DFT results

PBE gives ordered InSe0.5S0.5 in Pmn2_1 a volume of 27.7 Å³/atom.

PBE predicts that CoCuSnBi in P3m1 has a resistivity times mean free path, ρλ (in the basal plane) of 9.508 10⁻¹⁶ Ω m² and a resistivity times mean free path, ρλ (along c) of 20.12 10⁻¹⁶ Ω m².

HSE06@PBE predicts that In6P5As in C222 (biaxial ε_∥ = +2.4%, (001) plane) has a calculated band gap of 0.76 eV.

GW (G0W0@PBE) gives InScN2 in P3m1 a calculated band gap of 2.12 eV.

PBEsol predicts that InGaS3 in C2/m (remark: doubtful: the gap is so narrow that the bands may be inverted) has a hole mass (harmonic mean over directions) of 0.166 m_e.

PBEsol gives Li2InSn in Fm-3m a lowest optical phonon at the zone centre (negative if imaginary) of 80.21 cm⁻¹.

PBE gives Mg3ZnS2Se2 in I4/mmm a volume of 19.0 Å³/atom.

PBE gives ZrTaSi2 in R-3m a lowest optical phonon at the zone centre (negative if imaginary) of 135.9 cm⁻¹.

PBE gives Pb2ZrNbO6 in Pmm2 a formation energy of -2.20 eV/atom.

PET-OMat-S (machine-learned potential) gives cubic perovskite SrNbO3 in Pm-3m (-0.75% biaxial strain in the (110) plane) a volume of 13.6 Å³/atom. In the lab, unstrained SrNbO3 (Pnma) shows a volume of 13.07 Å³/atom (diffraction).

GFN1-xTB (tight binding) gives V3CN2 in C2/m a lowest optical phonon at the zone centre (negative if imaginary) of 92.09 cm⁻¹.

TPSS predicts that CoNb3S6 in P6322 has a density of states within about 0.4 eV of the Fermi level of 0.458 states/eV per atom.

PBEsol predicts that ZrO2 in Fm-3m (with the lattice vectors of CeO2) has a lowest optical phonon at the zone centre (negative if imaginary) of -145.6 cm⁻¹.

r²SCAN predicts that Ti5MoN6 in C2/m (uniaxial [001] strain of -2.4%) has a density of states within about 0.4 eV of the Fermi level of 0.423 states/eV per atom, an energy relative to the unstrained cell of 7.725 meV/atom and a uniaxial stress, positive in tension of -10.58 GPa.

PBE gives orthorhombic tridymite (SiO2) in C2221 (-1.5% uniaxial strain along [010]) a volume of 15.4 Å³/atom. When unstrained SiO2 (C2221) is measured, the volume is 15.08 Å³/atom (diffraction).

PBEsol predicts that InAuO in Cmme (P = 6 GPa) has a density of states within about 0.2 eV of the Fermi level of 0.119 states/eV per atom.